DFT results

With PET-OMat-S (machine-learned potential), we obtain for Co<sub>2</sub>FeRh (#139) a θ<sub>D</sub>^el of 398.0 K.
With r2SCAN meta-GGA, we obtain for Ag<sub>2</sub>AlGaS<sub>4</sub> (#121) a θ<sub>D</sub>^el of 273.3 K.
With PET-MAD-S 1.6 (machine-learned potential), we obtain for AlAsGa<sub>3</sub>P<sub>3</sub> (#25) a θ<sub>D</sub>^el of 408.3 K.
With DFT (PBEsol), we obtain for C<sub>3</sub>NP<sub>2</sub>RhSr<sub>3</sub> (#6) a θ<sub>D</sub>^el of 253.1 K.
With DFT (PBEsol), we obtain for HfZr2Ni4Ge2Si2 (Immm) a θ<sub>D</sub>^el of 487.4 K.
With r2SCAN meta-GGA, we obtain for RuSi2 (P4/mmm) a θ<sub>D</sub>^el of 583.5 K.
Calculations on CdSnCl6 (P312) with r2SCAN meta-GGA yield a θ<sub>D</sub>^el of 234.0 K.
With DFT (PBEsol), we obtain for O<sub>6</sub>RaSb<sub>2</sub> (#162) a θ<sub>D</sub>^el of 329.7 K.
Calculations on MoP2 (Cmc21) with SevenNet-l3i5 (machine-learned potential) yield a θ<sub>D</sub>^el of 440.4 K.
Calculations on AlAu<sub>2</sub>Ga<sub>4</sub>InLa<sub>2</sub> (#25) with DFT (PBEsol) yield a θ<sub>D</sub>^el of 269.4 K.
With DFT-LDA, we obtain for Ca3Ga (P4/mmm) a θ<sub>D</sub>^el of 278.5 K.
As measured, GeIrTi (Pnma) has a Debye temperature of 399 K (polycrystal, calorimetric, T^3 term of low-temperature specific heat). With r2SCAN meta-GGA, we obtain for GeIrTi (#187) a θ<sub>D</sub>^el of 359.4 K.
With DFT-LDA, we obtain for NaRuS<sub>2</sub> (#164) a θ<sub>D</sub>^el of 340.9 K.
With r2SCAN meta-GGA, we obtain for CSi<sub>7</sub> (#115) a θ<sub>D</sub>^el of 711.5 K.
With r2SCAN meta-GGA, we obtain for CaCu<sub>4</sub>O<sub>6</sub>Sr (#11) a θ<sub>D</sub>^el of 308.8 K.
With r2SCAN meta-GGA, we obtain for Sc4SbS3 (Pmm2) a θ<sub>D</sub>^el of 451.4 K.
Calculations on OSeSn (#144) with DFT (PBEsol) yield a θ<sub>D</sub>^el of 162.7 K.
With r2SCAN meta-GGA, we obtain for Cd<sub>3</sub>Mg<sub>2</sub>Se<sub>4</sub>Te (#160) a θ<sub>D</sub>^el of 197.8 K.
Calculations on Cd<sub>3</sub>V (#221) with r2SCAN meta-GGA yield a θ<sub>D</sub>^el of 218.9 K.
With HSE06 hybrid DFT, we obtain for MgMn<sub>2</sub>NbO<sub>6</sub> (#1) a θ<sub>D</sub>^el of 549.1 K.
Calculations on AlIr<sub>2</sub>Sc<sub>2</sub> (#71) with r2SCAN meta-GGA yield a θ<sub>D</sub>^el of 295.4 K.
In experiments on HfNbTa (alloy, Im-3m), the Debye temperature is 189 K (calorimetric, relaxation calorimetry). With DFT (PBEsol), we obtain for HfNbTa (#156) a θ<sub>D</sub>^el of 240.9 K.
Calculations on BPRu<sub>2</sub>Sc (#63) (fixed YRu<sub>2</sub>BP cell) with r2SCAN meta-GGA yield a θ<sub>D</sub>^el of 397.2 K.
Calculations on Ni<sub>7</sub>Pt<sub>5</sub> (#47) with MEAM (force field) yield a θ<sub>D</sub>^el of 322.2 K.